Simulation summary

Compound; Symmetry; System; Method; Remark; Result; experiment
HfRe4Zr; F-43m, no. 216; -; HSE06 hybrid DFT; -; calculated VBM–CBM gap 0.00 eV; -
SrAuAg; P-1; -; DFT (PBEsol); -; DOS near EF (about ±0.4 eV) 0.357 states/eV per atom; -
BCu2LaZn2; P4/mmm, no. 123; -; DFT (PBEsol); -; incompressibility 108 GPa; -
Fe5Ni3; R32, no. 155; -; DFT (PBEsol); -; formation energy per atom 0.11 eV/atom; -
Co2PtTi; P4/mmm, no. 123; ε_biax = -2.25% in the (001) plane; LDA (VWN); -; calculated VBM–CBM gap 0.00 eV; -
S2Ta; R-3m, no. 166; -0.8% uniaxial deformation along [1-100]; HSE06+D3(BJ); without LO-TO splitting; top zone-centre optical mode 405 1/cm; unstrained S2Ta (2H, P63/mmc): highest zone-centre phonon = 404 cm⁻¹ (single crystal, 300 K, Raman spectroscopy)
AlGaPt2; P4/mmm, no. 123; -; HSE06 hybrid DFT; -; mean atomic volume 14.6 Å³/atom; -
CaCo3GeSn; P-6m2, no. 187; with the lattice vectors of CaRh3SnGe; DFT (PBEsol); doubtful; net magnetic moment μ 0.09 μB per atom; -
B2NaNbO6; R-3, no. 148; -; MACE-MPA-0 (machine-learned potential); -; mean atomic volume 11.7 Å³/atom; -
Mg3O4Zn; P4/mmm, no. 123; -1.5% uniaxial deformation along [100]; r²SCAN+D4; -; calculated VBM–CBM gap 3.34 eV; -
AlS2Sb3Se2Te2; Cm, no. 8; -; r²SCAN+D3(BJ); -; mean atomic volume 27.6 Å³/atom; -
Y2CuAgSn; Pm; -; DFT (PBEsol); doubtful: the cell and its end members may not have kept one structure; enthalpy of mixing ΔH_mix from the Cmmm end members Y2Cu2Sn and Y2Ag2Sn 13.40 meV atom⁻¹; -
FrI4Rb3; Cmmm, no. 65; -; r2SCAN meta-GGA; -; mean atomic volume 53.7 Å³/atom; -
Cu3AuF8; C2/m; -; rVV10; not the ground state; net magnetic moment μ 0.17 μB per atom; -
AsRhTi; F-43m, no. 216; -; AM05; -; orientationally averaged effective hole mass (harmonic average) 0.583 m_e; -
CoSi2; I4/mcm; at 6 GPa; GFN1-xTB (tight binding); without LO-TO splitting; top zone-centre optical mode 406 1/cm; -
Al2Au3RhS6; C2/m, no. 12; -; DFT (PBEsol); -; static relative permittivity 12.0; -
Cu2Na; Fd-3m, no. 227; -; DFT (PBEsol); -; formation energy per atom 0.16 eV/atom; -
FeTaTe3; P21/m, no. 11; -; rVV10; -; mean atomic volume 26.4 Å³/atom; FeTaTe3 (P21): volume = 25.28 Å³/atom (diffraction)
Cu3Mg4Rh; P4/mmm, no. 123; -; DFT-LDA; -; formation energy per atom -0.18 eV/atom; -
Ge2In2O7; C2/m, no. 12; with the lattice vectors of Y2Ge2O7; r²SCAN+D3(BJ); -; "lowest q = 0 optical phonon frequency ν_opt (minus sign if imaginary) 66.26 1/cm; mean clamped-ion dielectric constant 3.780; n_avg (long-wavelength limit, mean over directions) 1.944"; -
CsGeIO6; P312, no. 149; -; SevenNet-0 (machine-learned potential); -; incompressibility 41 GPa; -
NaRbTe; F-43m, no. 216; -; r²SCAN+rVV10; -; formation energy per atom -1.06 eV/atom; -
Ge4Hf3Nb2Ta2Zr; C2, no. 5; -; SevenNet-l3i5 (machine-learned potential); -; mean atomic volume 18.5 Å³/atom; -
Se5Sn2; C2/m, no. 12; -; HSE06 hybrid DFT; -; lowest q = 0 optical phonon frequency ν_opt (minus sign if imaginary) -133.7 1/cm; -
ZnZr5; P-62m, no. 189; sheared by +0.75% between the [1-100] and [11-20] axes; HSE06 hybrid DFT; -; calculated VBM–CBM gap 0.00 eV; -
AgAuK6O2; P-6m2, no. 187; -; r2SCAN meta-GGA; doubtful; orientationally averaged effective hole mass (harmonic average) 3.784 m_e; -
NiSn2; Fm-3m, no. 225; -; PBEsol+DMFT; -; calculated VBM–CBM gap 0.00 eV; -
BaCu2S4V; I222, no. 23; -; DFT (PBEsol); -; mean atomic volume 21.3 Å³/atom; -
C4CuGaN4; P-43m, no. 215; +0.75% uniaxial deformation along [111]; r2SCAN meta-GGA; -; static relative permittivity 3.3; -
Cr4NbZr; F-43m, no. 216; -; MACE-MPA-0 (machine-learned potential); without LO-TO splitting; top zone-centre optical mode 297 1/cm; -
AuFePd2; P4/mmm, no. 123; -; DFT (PBEsol); without LO-TO splitting; top zone-centre optical mode 257 1/cm; -